crystal & symmetry & system & observed & method & remark & result \\
\hline
Ti3MoAl8 & Amm2 & - & - & DFT-LDA & - & electronic density of states near the Fermi level (within about 0.4 eV) 0.562 states/eV per atom \\
CuAgCl2(11-20) surface & P3m1, trigonal & 5.9 Å film & - & GGA-PBEsol & - & ionization energy 5.64 eV \\
AlScYN3 & Pm, monoclinic & neutral vacancy on the aluminum sublattice (6-fold site), 24-atom cell, from the pure elements & - & GGA-PBE & - & defect formation enthalpy ΔHf 7.71 eV \\
Ga3AlAs2Bi2 & Cm & (010) surface, 8.6 Å film & - & PET-MAD-S 1.6+D3(BJ) (machine-learned potential) & - & specific surface energy 0.61 J m⁻² \\
Al2In2N3P & Cm, monoclinic & carbon-for-nitrogen substitution (next to 2 Al), 1 in 12 & - & GGA-PBEsol & doubtful & energy of substitution 2.70 eV \\
LaPd2Ge2 & I4/mmm & - & - & DFT-LDA & - & electronic density of states near the Fermi level (within about 0.4 eV) 0.591 states/eV per atom \\
ordered In0.5Ga0.5Se & C2/m, monoclinic & 2D sheet, 4 layers & - & PET-OMat-S+D3(BJ) (machine-learned potential) & - & cleavage energy Ecl 0.43 J m⁻² \\
ZrHf2Lu & P-6m2, hexagonal & - & - & MACE-MPA-0 (machine-learned potential) & - & formation energy from the elements 0.06 eV atom⁻¹ \\
cubic GaAs & - & - & formation enthalpy -71 kJ/mol, or -0.37 eV/atom & DFT-LDA & doubtful: it includes the strain energy of another functional's geometry & formation energy from the elements -0.29 eV atom⁻¹ \\
Al6Pt2NiRu3(010) surface & Cmmm, orthorhombic & 19.2 Å film & - & r²SCAN & - & specific surface energy 1.89 J m⁻² \\
NiAs-type CrTe(11-20) surface & - & 8.1 Å film & - & HSE & - & max. atomic spin moment ms 4.002 μ_B \\
Cr2Nb2CN(110) surface & P4mm, tetragonal & 4.3 Å film & - & r²SCAN & - & mean nearest-neighbour distance 2.055 Å; slab thickness between the outermost nuclei 2.528 Å; minimum atomic pair distance r_min 1.997 Å \\
ScCuS2 & P3m1 & (11-20) surface, 3.7 Å film & bulk ScCuS2 (P3m1): band gap 1.8 eV (optical absorption) & HSEsol & - & calculated bandgap 2.75 eV \\
AlRbO2(010) surface & Pna2_1, orthorhombic & 11.9 Å film & - & GGA-PBE & - & mean nearest-neighbour distance 2.028 Å; slab thickness between the outermost nuclei 11.08 Å; minimum atomic pair distance r_min 1.682 Å \\
δ′-NbN & - & neutral vacancy on the niobium sublattice, 36-atom cell, N-rich & - & GGA-PBEsol & - & defect formation enthalpy ΔHf -0.39 eV \\
In2GaAlN4 & Pm & - & - & DFT-LDA & - & calculated bandgap 0.75 eV \\
ordered Sn0.25Ge0.5Si0.25O2 & Pmmm, orthorhombic & - & - & GGA-PBE & - & average volume per atom 10.0 Å³/atom \\
CeAsS(100) surface & P4/nmm, tetragonal & 3.9 Å film & - & GGA-PBE & - & mean nearest-neighbour distance 2.654 Å; slab thickness between the outermost nuclei 3.112 Å; minimum atomic pair distance r_min 2.534 Å \\
chalcopyrite AlAgTe2 & - & - & - & PW91 & - & reciprocal of the direction-averaged inverse hole effective mass 0.262 m_0 \\
Ge5Si7 & P3m1, trigonal & neutral vacancy on the silicon sublattice (site 4 of 7), 48-atom cell & - & GGA-PBE & - & average outward movement of the atoms coordinating the defect site -0.099 Å; largest displacement magnitude among host-lattice atoms 0.442 Å \\
dhcp Al & P63/mmc & (10-10) surface, 7.4 Å film & - & DFT-LDA & doubtful & electronic density of states near the Fermi level (within about 0.2 eV) 0.485 states/eV per atom \\
BiSb3S3Te3 & - & neutral sulfur on the tellurium site (site 1 of 3) in a sheet, 20-atom cell & - & r²SCAN & doubtful & ionization energy 5.83 eV \\
Ga2AlN3 & P-3m1, trigonal & - & - & GGA-PBE & - & average volume per atom 9.3 Å³/atom \\
ordered Hf0.5Zr0.5Se1.5Te0.5 & P3m1, trigonal & arsenic-for-tellurium substitution, 1 in 4 & - & r2SCAN+D3(BJ) & - & a-axis length 3.788 Å; length of lattice vector c 12.60 Å; ⟨d⟩ from the doped site to its 3 NNs 2.652 Å; relative change in volume per atom -1.978 % \\
rammelsbergite (NiAs2) & - & (100)-oriented surface, 11.7 Å film & - & GGA-PBEsol & - & mean nearest-neighbour distance 2.291 Å; slab thickness between the outermost nuclei 11.23 Å; minimum atomic pair distance r_min 2.242 Å \\
hexagonal-diamond Ge(11-20) surface & - & 12.0 Å film, hydrogen-capped & - & r²SCAN & - & conduction band minimum below the vacuum level 3.37 eV \\
ordered KSnAs0.5Sb0.5 & P3m1, trigonal & - & - & GGA-PBE & - & single-crystal elastic constant C33 32.41 GPa; single-crystal elastic constant C44 12.61 GPa; Poisson's ratio (Voigt–Reuss–Hill average) 0.250; polycrystalline longitudinal elastic wave velocity vl 3.177 km s⁻¹; transverse sound velocity vt of the polycrystalline aggregate 1.835 km s⁻¹; θD from elastic constants 184.8 K \\
vacancy-ordered double perovskite Rb2TeCl6 & - & neutral chlorine self-interstitial, 36-atom cell & - & PBEsol0 & - & calculated electronic gap between occupied and empty levels 2.637 eV; total spin moment ms of the cell 1 μ_B; max. atomic spin moment ms 0.395 μ_B \\
Y6InAlN8 & C2/m & neutral Li interstitial, 32-atom cell, from the pure elements & - & PET-OMat-S (machine-learned potential) & - & defect formation enthalpy ΔHf 2.52 eV \\
Hg3SeTe2 & P3m1, trigonal & arsenic-for-selenium substitution, 1 in 4 & - & rev-vdW-DF2 & - & calculated electronic gap between occupied and empty levels 0.000 eV \\
AlAu(100) surface & P2_1/m, monoclinic & 6.4 Å film & - & GGA-PBE & - & specific surface energy 1.02 J m⁻² \\
WC-type MoN & - & - & a = 2.86, c = 2.804 Å (WC type); MoN (hexagonal): density 9.2 g/cm³ (298 K) & GGA-PBE & - & a-axis length 2.873 Å; length of lattice vector c 2.852 Å; density ρ 8.960 g/cm³; mean nearest-neighbour distance 2.187 Å; minimum atomic pair distance r_min 2.187 Å \\